Simulation summary

Q: What does PBEsol give for the neutral point defect H_i in CGeSi4 in Imm2 (calculated in a cell of 30 atoms)?
A: The density of states within about 0.4 eV of the Fermi energy is 0.127 states/eV per atom.

Q: What does PBE+D3(BJ) give for the neutral point defect Vac_Se in ordered NaLiTe0.5Se0.5 in R3m (24 atoms per supercell, pure elements as reference) (remark: doubtful: it includes the strain energy of another functional's geometry)?
A: The formation energy is 3.88 eV.

Q: What does r2SCAN give for the (11-20) facet of O2SrZr in R3m (5.4 Å slab)?
A: The IP is 2.70 eV.

Q: What does PBE+rVV10L give for the neutral point defect N_i in B1 HfN (calculated in a cell of 32 atoms)?
A: The density of states within about 0.4 eV of the Fermi energy is 0.290 states/eV per atom.

Q: What does LDA give for ordered InP0.4As0.4Sb0.2 in Cm?
A: The calculated E_LUMO − E_HOMO is 0.000 eV.

When SrMg2Sb2 (P-3m1) is measured, a = 4.701, c = 7.822 Å (polycrystal, powder X-ray diffraction).
Task: estimate the PBE result for SrMg2Sb2 in P-3m1.
Answer: lattice constant a 4.751 Å and c-axis lattice parameter 7.882 Å

Task: estimate the LDA result for a 2D form of BrFN2Ti2.
Answer: calculated maximum bandgap in the neighbourhood of the Fermi energy 0.462 eV and calculated E_LUMO − E_HOMO 0.462 eV

Q: What does PBE give for the (001) facet of BiSn in Cmce (9.7 Å slab) (remark: doubtful: it includes the strain energy of another functional's geometry)?
A: The γ_surf is 0.43 J/m².

Task: estimate the PET-OMat-S (machine-learned potential) result for a neutral N vacancy (site 2 of 6) in InGa2N3 in P3m1 (36-atom cell, from the pure elements).
Answer: formation energy 2.71 eV

Task: estimate the LDA+SOC result for the (010) surface of Ru2Pt in Immm (9.6 Å film).
Answer: vacuum work function 5.36 eV

Q: What does AM05 give for ordered TiPtGe0.5Si0.5 in R3m?
A: The calculated band gap is 0.86 eV.

Q: What does r2SCAN+rVV10 give for Cu4P10Sn in R3m?
A: The calculated maximum bandgap in the neighbourhood of the Fermi energy is 0.564 eV and the calculated E_LUMO − E_HOMO is 0.564 eV.

Q: What does rev-vdW-DF2 give for MnNiP2S6 in C2?
A: The lattice constant a is 5.883 Å, the unit-cell edge length b is 10.20 Å and the c-axis lattice parameter is 6.614 Å.

Q: What does PBE give for the (110) facet of white tin (Sn) (10.5 Å slab)?
A: The average nearest-neighbour interatomic distance is 3.007 Å, the separation of the film's two opposite outermost atomic planes is 8.181 Å and the minimum nearest-neighbour distance is 2.985 Å.

Q: What does PBE give for ordered Cs0.5K1.5Se3 in Cm (remark: doubtful)?
A: The average electronic part of the relative permittivity is 5.836 and the polarization-averaged long-wavelength refractive index is 2.416.

Q: What does r2SCAN give for the neutral point defect Te_Sb in a sheet of SbScSeTe2 (calculated in a cell of 35 atoms) (remark: doubtful)?
A: The IP is 5.01 eV.

Task: estimate the LDA result for the (001) facet of BaCO3 in Pnma (13.3 Å slab).
Answer: average nearest-neighbour interatomic distance 1.562 Å, separation of the film's two opposite outermost atomic planes 11.65 Å and minimum nearest-neighbour distance 1.277 Å

Q: What does LDA give for the (010) facet of MnNb in Cmmm (8.9 Å slab)?
A: The vacuum work function is 4.25 eV.

Q: What does PBE give for the (110) surface of zinc-blende CdTe in F-43m (7.0 Å film)?
A: The average nearest-neighbour interatomic distance is 2.816 Å, the separation of the film's two opposite outermost atomic planes is 5.038 Å and the minimum nearest-neighbour distance is 2.802 Å.

Q: What does PBEsol give for the neutral point defect Vac_Ga in θ-CuGa2 (Ga-rich limit, 24-atom supercell)?
A: The formation energy is 1.19 eV.

Measurements on AlAs (F-43m) find an ionisation energy of 6 eV.
Task: estimate the r2SCAN result for the (110) facet of AlAs (12.2 Å slab).
Answer: IP 5.63 eV

Task: estimate the r2SCAN result for the point defect Ga_Si (3-fold site) in CGeSi2 in P3m1 (1 out of 18).
Answer: density of states within about 0.4 eV of the Fermi energy 0.117 states/eV per atom

Task: estimate the r2SCAN result for TiMo6 in P-1.
Answer: density of states within about 0.4 eV of the Fermi energy 0.593 states/eV per atom

Task: estimate the PBE result for GeO4V in Cmmm.
Answer: V/N 10.0 Å³ per atom